HSE06+D3 gives Sn₃Hf₂S₆Se₄ in No. 156 (at 3 GPa) an atomic volume of 22.1 A^3/atom.

GGA-PBEsol gives TaZr2C in Cmmm an atomic volume of 17.2 A^3/atom.

LDA predicts that BiS in No. 164 has an atomic volume of 25.8 A^3/atom.

r²SCAN gives Zn₃Cu₂PdSc₂Hf in No. 38 (+0.75% biaxial strain in the (001) plane) an atomic volume of 16.4 A^3/atom.

GFN1-xTB (tight binding) predicts that Ge₄Si₃C in No. 160 has an atomic volume of 20.6 A^3/atom.

r²SCAN predicts that CsAgO2 in Cmcm has an atomic volume of 24.2 A^3/atom.

MACE-MPA-0 (machine-learned potential) gives SnRhTiLi in No. 216 an atomic volume of 15.5 A^3/atom.

GGA-PBEsol predicts that In₃AgAu₂Y₂Ca in No. 38 has an atomic volume of 22.4 A^3/atom.

GGA-PBEsol predicts that In₇Hg in No. 225 has an atomic volume of 25.1 A^3/atom.

SevenNet-0 (machine-learned potential) gives FeMn2Si2 in Immm (remark: doubtful: it relaxed to a cell whose proportions differ from the given one's by over 8%) an atomic volume of 12.1 A^3/atom.

HSE06+D3 gives C₄H₁₅B₁₁Br₆Sn in No. 2 an atomic volume of 13.8 A^3/atom.

BEEF-vdW predicts that Ru4RhNi in P3m1 (at 5 GPa) has an atomic volume of 13.3 A^3/atom.

OFR2 gives Cr2PdTe6 in P-31m (at 8 GPa) an atomic volume of 22.1 A^3/atom.

vdW-DF2 gives A15 V₃Si (-1.5% uniaxial strain along [111]) an atomic volume of 13.5 A^3/atom. Experimentally, unstrained V3Si (Pm-3n) has a volume of 13.15 Å³/atom (diffraction).

PET-OMat-S (machine-learned potential) gives Pd₅Pt₂Co₃ in No. 123 an atomic volume of 14.1 A^3/atom.

MACE-MPA-0 (machine-learned potential) predicts that BiAlZn₂O₆ in No. 146 has an atomic volume of 11.2 A^3/atom.